DFT results

Compound, Space group, Functional, Remark, net magnetic moment μ [μ_B/atom], experiment
Fe3Se4, C2/m, DFT-r2SCAN, the magnetic order is undecided, 0.00, saturation moment per atom 0.09857 μB (experimental value quoted from Adachi 1961)
MgAs2O6, C2/c, DFT-r2SCAN, -, 0.00, -
SrGd2HfO6, Cmc2_1, DFT-r2SCAN, -, 0.00, -
BaYAgSe3, Cmcm, DFT-r2SCAN, -, 0.00, -
ilmenite-type ZnTiO3, R-3, DFT-r2SCAN, -, 0.00, -
Rh5IrAs3, Imm2, DFT-r2SCAN, -, 0.00, -
V3O7, C2/c, r2SCAN+rVV10, the magnetic order is undecided, 0.10, -
GaTaW11Se6S18, P6_3/mcm, r2SCAN+rVV10, -, 0.00, -
TlSbO3, R-3, vdW-DF3-opt2, -, 0.00, -
KC2PO4N4H6, Fdd2, DFT-r2SCAN, -, 0.00, -
Mn7VSi16O40, P1, r2SCAN+U, the magnetic order is undecided, 0.03, -
ordered Ba0.5Sr0.5As, P-62m, DFT-r2SCAN, -, 0.00, -